Calculated properties

Task: estimate the DFT-r2SCAN result for CaLuSi2 in Amm2.
Answer: bulk modulus 77 GPa

Task: estimate the RPA@r2SCAN result for BaPbO$_{2}$ in P4/mmm.
Answer: energy of formation -1.93 eV/atom

Task: estimate the DFT-HSE06 result for SiO$_{2}$ in I4$_{1}$/amd (-0.5% uniaxial deformation along [100]).
Answer: calculated band gap 7.44 eV
In the lab, unstrained SiO2 (quartz, P3121) shows a band gap of 9.0 eV (approximate).

Task: estimate the MACE-MPA-0+D3(BJ) (machine-learned potential) result for Cs2NpCl6 in Fm-3m.
Answer: shear modulus (Hill average) 6.09 GPa, Young's modulus (Hill average) 15.24 GPa, elastic constant C11 16.33 GPa, elastic constant C12 7.16 GPa, elastic constant C44 7.36 GPa and Poisson's ratio (Hill average) 0.251

Task: estimate the SevenNet-0 (machine-learned potential) result for CrAg$_{7}$ in I4/mmm (remark: not the ground state).
Answer: volume 18.0 Å³/atom

Q: What does mTASK give for pyrite PtN$_{2}$?
A: The hole mass (harmonic mean over directions) is 0.245 m_e.

Task: estimate the WC result for antiperovskite Ba3SnO in Pm-3m (+1.5% uniaxial strain along [001]).
Answer: volume 31.9 Å³/atom
Measurements on unstrained Ba3SnO (Pm-3m) find a volume of 32.34 Å³/atom (diffraction).

Q: What does r2SCAN+D3(BJ) give for Hf$_{2}$Zr$_{2}$S$_{5}$Se$_{3}$ in Pm?
A: The volume is 23.6 Å³/atom.

Q: What does MACE-MPA-0 (machine-learned potential) give for Zn$_{2}$HgS$_{2}$Te in Imm2?
A: The lowest optical phonon at the zone centre (negative if imaginary) is 43.45 cm⁻¹.

Q: What does HSE06+D3 give for C4H5N3O2 in P1 (at 4 GPa) (remark: doubtful)?
A: The mean electron mass is 2.48 m_e.

Q: What does rSCAN give for CuCd2InSe4 in Cm?
A: The calculated band gap is 0.00 eV.
As measured, CuCd2InSe4 (alloy, F-43m) has a band gap of 1.05 eV.

Task: estimate the DFT-r2SCAN result for CdZn$_{4}$SeTe$_{4}$ in Cm (sheared by +3.6% between the [0001] and [1-100] axes).
Answer: hole mass (harmonic mean over directions) 0.306 m_e, energy relative to the unstrained cell 2.218 meV/atom and shear stress 0.675 GPa

Task: estimate the RPA@r2SCAN result for Hf$_{4}$AuCuC$_{2}$ in P-6m2.
Answer: energy of formation -0.58 eV/atom

Q: What does PBEsol+SOC give for TiFeNi$_{2}$ in I4/mmm?
A: The density of states within about 0.2 eV of the Fermi level is 0.688 states/eV per atom, the largest spin moment on one atom is 2.101 μB and the largest orbital moment on one atom, in size is 0.062 μB.

Task: estimate the DFT-r2SCAN result for Ru$_{2}$Ir$_{9}$Co in P4/mmm (under an applied pressure of 1.5 GPa).
Answer: net moment 0.18 μB/atom

Task: estimate the DFT-PBEsol result for GaAl7P2As6 in Pm (+2% biaxial strain in the (100) plane).
Answer: volume 22.8 Å³/atom